LaSn<sub>3</sub> (lanthanum tristannide) in Pm-3m, no. 221, in the unit cell of LaPb<sub>3</sub>; LDA; DOS near E<sub>F</sub> (about ±0.2 eV): 0.706 states/eV per atom
CdTe (cadmium telluride) in P6<sub>3</sub>/mmc, no. 194; revPBE; cell volume per atom: 30 Å3/atom [expt.: CdTe (F-43m): volume 34.01 Å³/atom (diffraction)]
TlGaPAs in R3m, no. 160, in the unit cell of InGaPAs; PBEsol; lowest zone-center optical phonon frequency (negative if imaginary): 40.76 cm^-1
ThAsTe in P4/nmm, no. 129; PBEsol; cell volume per atom: 26 Å3/atom
NaCl-type tin monosulfide; PBEsol; density: 5.319 g/cm^3; nearest-neighbor distance averaged over all atoms: 2.866 Å; lattice parameter a: 5.731 Å; average distance from the Sn site to its 6 nearest neighbors: 2.866 Å [expt.: a = 5.8 Å (diffraction); SnS (herzenbergite, Pnma): density 5.197 g/cm³ (calculated from X-ray cell)]
HfPt<sub>3</sub>S<sub>8</sub> (hafnium platinum sulfide) in C2/m, no. 12, in the unit cell of HfPt<sub>3</sub>Se<sub>8</sub>; PBE+D3(BJ); nearest-neighbor distance averaged over all atoms: 2.446 Å; average distance from the S site to its 3 nearest neighbors: 2.476 Å
SnWO5 in I4mm, at 3 GPa; PBEsol; cell volume per atom: 18 Å3/atom
cubic perovskite lead metastannate; PBEsol+U+SOC; calculated E<sub>g</sub> (direct): 2.558 eV [expt.: PbSnO3 (Fd-3m): band gap 2.8 eV (powder, UV-vis diffuse reflectance)]
AlIn3P2As2 in Pm; PBE; cell volume per atom: 27 Å3/atom
MnFe<sub>2</sub>Ni<sub>9</sub> intermetallic in P-3m1, no. 164, uniaxial [1-100] strain of -0.75%; MEAM (force field); cell volume per atom: 11 Å3/atom
Cu<sub>2</sub>CdSnO<sub>4</sub> (copper cadmium tin oxide) in P-3m1, no. 164, at 4 GPa; PBEsol; calculated band gap E<sub>g</sub>: 0.0 eV
LiCo3Fe3Ge4 in R3m, -0.5% biaxial strain in the (11-20) plane; PBE; c lattice constant: 19.02 Å; density: 7.738 g/cm^3; nearest-neighbor distance averaged over all atoms: 2.412 Å; d<sub>min</sub>(Ge–first shell): 2.388 Å; longest center-to-vertex distance in the Ge coordination polyhedron: 2.568 Å; ε<sub>⊥</sub> (normal to the (11-20) plane): 0.354 %
InGaAlAs3 in Imm2, +3% biaxial strain in the (100) plane; PET-OMAD-S (machine-learned potential); energy difference ΔE with respect to the unstrained lattice: 16.43 meV atom⁻¹; direction-averaged in-plane stress σ<sub>ip</sub> (positive for tension): 3.458 GPa
SnOS in P213, +3% uniaxial strain along [110]; LDA; calculated band gap E<sub>g</sub>: 0.2 eV
Ca<sub>2</sub>HfZrO<sub>6</sub> (calcium hafnium zirconium oxide) in Fm-3m, no. 225; HSE06; calculated band gap E<sub>g</sub>: 5.1 eV
AlInN2 in P4/mmm; PBE; single-crystal elastic constant C33: 306.2 GPa; single-crystal elastic constant C44: 169.2 GPa; Voigt-Reuss-Hill Poisson ratio ν<sub>VRH</sub>: 0.234; polycrystalline longitudinal sound velocity: 7.550 km s⁻¹; transverse elastic wave velocity in the polycrystal: 4.452 km s⁻¹; Debye temperature Θ<sub>D</sub> from the average sound velocity: 659.8 K